At the HISS level, AlBGaInN4 [I-4] shows a volume of 10.2 Å³ per atom.

At the r2SCAN+rVV10 level, Mg2N2Ni [C2/m] shows a volume of 11.8 Å³ per atom.

At the PET-OMat-S (machine-learned potential) level, Al5CoRu4 [P4/mmm] shows a volume of 13.2 Å³ per atom.

According to MS-PBEl, Ag3Al5 [P2/m] has a volume of 16.6 Å³ per atom.

According to r²SCAN, Ga4S3SeTe2 [Cm] has a volume of 26.8 Å³ per atom.

According to r²SCAN, CaPtSrZn [F-43m] has a volume of 24.2 Å³ per atom.

According to PBEsol, CoNi2Ru [I4/mmm] has a volume of 11.0 Å³ per atom.

According to r²SCAN, Sr2CuSi [Amm2] has a volume of 28.1 Å³ per atom.

At the N12 level, CoFeGaV [F-43m] shows a volume of 11.4 Å³ per atom.

According to PBEsol, Ag4Au2TaNbSe8 [P-4m2] has a volume of 27.9 Å³ per atom.

At the r²SCAN level, CdCu2S2Se2Si [Fmm2] (under 0.5 GPa) shows a volume of 20.5 Å³ per atom.

According to MACE-MPA-0 (machine-learned potential), GeInPd5 [P4/mmm] has a volume of 16.6 Å³ per atom.

As measured, AuZn (Pm-3m) has a volume of 15.48 Å³/atom (diffraction). At the rev-vdW-DF2 level, AuZn [P-6m2] shows a volume of 18.7 Å³ per atom.

According to r²SCAN, Pb4SSe2Te [P2/m] has a volume of 30.1 Å³ per atom.

According to PET-OMat-S (machine-learned potential), Au2CaGaGe [I4mm] has a volume of 21.2 Å³ per atom.

According to PBEsol, CdO2Sr [P3_121] has a volume of 17.6 Å³ per atom.

According to MS-PBEl, L12 AuPd3 has a volume of 15.3 Å³ per atom.

According to LDA, SSe2TeZn4 [Amm2] has a volume of 22.4 Å³ per atom.

At the r²SCAN level, Ag2BaCaF2Te2 [P4mm] (under 2 GPa) shows a volume of 22.2 Å³ per atom.

When unstrained AgZnPO4 (P21/c) is measured, the volume is 14.08 Å³/atom (296 K, diffraction). At the r2SCAN+D3(BJ) level, AgZnPO4 [I-4] (+0.8% biaxial strain in the (001) plane) shows a volume of 14.0 Å³ per atom.

At the MACE-MPA-0 (machine-learned potential) level, In4AlAs3Sb2 [R3m] shows a volume of 30.9 Å³ per atom.

At the PBEsol level, MgScY2 [P4/mmm] (remark: doubtful: it relaxed to a cell whose proportions differ from the given one's by over 8%) shows a volume of 27.2 Å³ per atom.

At the MACE-MPA-0 (machine-learned potential) level, BiHgOSe [C2] (remark: doubtful) shows a volume of 25.2 Å³ per atom.

According to HSE06, AsCa2Rh3 [R-3m] (biaxial ε∥ = -0.5%, (0001) plane) has a volume of 17.3 Å³ per atom.